DFT results

When Ta3Pb (Cmcm) is calculated with DFT-PBEsol, the mass density is 16.53 g/cm^3, the average nearest-neighbour interatomic distance is 2.786 Å, the lattice parameter a is 6.364 Å, the unit-cell parameter b is 9.862 Å, the lattice parameter c is 4.801 Å and the average Ta-site bond length (10 nearest neighbors) is 2.952 Å.

When RbK4AuSb2 (R-3m) is calculated with MS1, the atomic volume is 39 A^3/atom.

When Lu2TaNbSe8 (P2) is calculated with DFT-HSE06, the calculated bandgap is 1.0 eV.

We ran DFT-r2SCAN on Ag2ZnIn (Fmmm) and found that its lattice parameter a is 5.904 Å, its unit-cell parameter b is 5.935 Å, its lattice parameter c is 8.130 Å, its mass density is 9.231 g/cm^3, its average nearest-neighbour interatomic distance is 2.917 Å and its mean In–neighbor distance (12 nearest neighbors) is 2.932 Å.

When Ag3AsS4 (I-42m) is calculated with DFT (LDA), the formation energy from the elements is -0.1 eV per atom.

When Sc3AlO (Pmmm) (cell parameters taken from Sc3InO) is calculated with optB88-vdW, the DOS within ~0.2 eV of EF is 0.597 states/eV per atom.

We ran DFT-PBEsol on Hf2GaSb3 (P-4m2) and found that its formation energy from the elements is -0.5 eV per atom.

We ran LDA+SOC on tetragonal YC2 (I4/mmm) (+1% uniaxial strain along [110]) and found that its calculated bandgap is 0.0 eV. In experiments on unstrained YC2 (I4/mmm), the band gap is 0 eV (a metal, no gap).

We ran DFT-PBEsol on In3Zn2Sn (P4/mmm) and found that its atomic volume is 22 A^3/atom.

When Ti2PtNiGe2 (R3m) (+2% uniaxial strain parallel to [0001]) is calculated with DFT-r2SCAN (remark: without LO-TO splitting), the highest Γ-point phonon frequency is 291 cm-1.

When HgPbSe (P3m1) is calculated with DFT-r2SCAN, the lowest zone-center optical phonon frequency (negative if imaginary) is 45.80 cm-1.

We ran DFT-PBEsol on LuInB2O6 (R-3) and found that its formation energy from the elements is -2.6 eV per atom.

We ran PET-OMAD-S (machine-learned potential) on MgCd2HgS2Se2 (Pm) and found that its formation energy from the elements is -0.7 eV per atom.

When BaSrAl4O8 (P-31m) is calculated with DFT-r2SCAN, the orientationally averaged effective hole mass (harmonic average) is 2.357 m0.

We ran rVV10 on AlAsSiSe (P3m1) (-1% uniaxial strain parallel to [11-20]) and found that its strain-induced change in total energy is 0.731 meV/atom and its σ_uniaxial (tensile > 0) is -0.974 GPa.

We ran DFT-PBEsol on NiPdCu8In2 (Immm) and found that its DOS within ~0.4 eV of EF is 0.398 states/eV per atom and its highest Γ-point phonon frequency of the simulation cell is 248.2 cm-1.

We ran sX-LDA on Cd3AsBr2Cl (Pm) (on the lattice of Cd3SbBr2Cl) and found that its calculated bandgap is 1.3 eV.

When Hf3ZrNi2Ga6 (R3m) is calculated with DFT-r2SCAN, the atomic volume is 16 A^3/atom.

When Mg4ZnSe5 (I4/m) is calculated with DFT-PBEsol, the formation energy from the elements is -1.1 eV per atom.

We ran DFT-PBEsol on Ni2AuGa (Fm-3m) and found that its lowest zone-center optical phonon frequency (negative if imaginary) is 151.6 cm-1.

We ran PET-OMat-S (machine-learned potential) on eta-Mn3N2 and found that its atomic volume is 10 A^3/atom.

We ran DFT-PBEsol on Sr4Bi2O (I4/mmm) and found that its formation energy from the elements is -1.5 eV per atom.

When ScRhPt2 (P4/mmm) is calculated with DFT (LDA) (remark: without LO-TO splitting), the highest Γ-point phonon frequency is 253 cm-1.

When Sr2AgCu (R3m) is calculated with MACE-MPA-0 (machine-learned potential), the lowest zone-center optical phonon frequency (negative if imaginary) is 71.66 cm-1.